Calculated properties

According to LAK, Pt2Mo-type MoNi2 has a density of states within about 0.2 eV of the Fermi level of 0.666 states/eV per atom and a mean Fermi velocity of 4.072 10⁵ m/s.
According to GGA-PBEsol, Ta3Cu (P4/mmm) has a density of states within about 0.2 eV of the Fermi level of 0.944 states/eV per atom and a mean Fermi velocity of 3.527 10⁵ m/s.
According to MS-PBEl, AgIn (P2_1/m) has a density of states within about 0.2 eV of the Fermi level of 0.289 states/eV per atom and a mean Fermi velocity of 10.86 10⁵ m/s.
At the LAK level, Nb2CuCS2 (P3m1) shows a density of states within about 0.2 eV of the Fermi level of 0.235 states/eV per atom.
At the GGA-PBEsol level, InBSb2 (P-4m2) (uniaxial strain ε = +1.6% along [001]) shows a density of states within about 0.2 eV of the Fermi level of 0.154 states/eV per atom, a mean Fermi velocity of 4.628 10⁵ m/s, a Drude plasma energy (mean over directions) of 1.764 eV, a Drude plasma energy (in the basal plane) of 1.791 eV, a Drude plasma energy (along c) of 1.708 eV and a resistivity times mean free path, ρλ (mean over directions) of 81.29 10⁻¹⁶ Ω m².
At the GGA-PBEsol level, gold (R-3m) shows a density of states within about 0.2 eV of the Fermi level of 0.292 states/eV per atom, a Drude plasma energy (mean over directions) of 8.667 eV, a Drude plasma energy (in the basal plane) of 8.694 eV, a Drude plasma energy (along c) of 8.612 eV, a resistivity times mean free path, ρλ (mean over directions) of 8.514 10⁻¹⁶ Ω m² and a resistivity times mean free path, ρλ (in the basal plane) of 8.295 10⁻¹⁶ Ω m². Measurements on Au (Fm-3m) find a plasma energy of 9.03 eV (Drude fit by eye to infrared optical constants), a plasma energy of 9 eV and a plasma energy of 8.6 eV (Drude fit to optical data).
According to r²SCAN, LiBeSb (P4/nmm) has a density of states within about 0.2 eV of the Fermi level of 0.253 states/eV per atom.
At the rSCAN level, ordered Ba0.5Ca0.5ZnGe (P-3m1) shows a density of states within about 0.2 eV of the Fermi level of 0.167 states/eV per atom.
At the LDA+U+SOC level, ScMnCo4 (F-43m) (on the lattice of YMnCo4) shows a density of states within about 0.2 eV of the Fermi level of 1.302 states/eV per atom, a largest spin moment on one atom of 3.442 μB and a largest orbital moment on one atom, in size of 0.091 μB.
According to r²SCAN, NiCu3 (Pm-3m) has a density of states within about 0.2 eV of the Fermi level of 0.506 states/eV per atom and a mean Fermi velocity of 4.545 10⁵ m/s.
At the WC level, Mg3TlN (Pm-3m) shows a density of states within about 0.2 eV of the Fermi level of 0.290 states/eV per atom.
According to WC, Ta2CuAl5 (P4/mmm) (cell parameters taken from Mo2CuAl5) has a density of states within about 0.2 eV of the Fermi level of 0.556 states/eV per atom.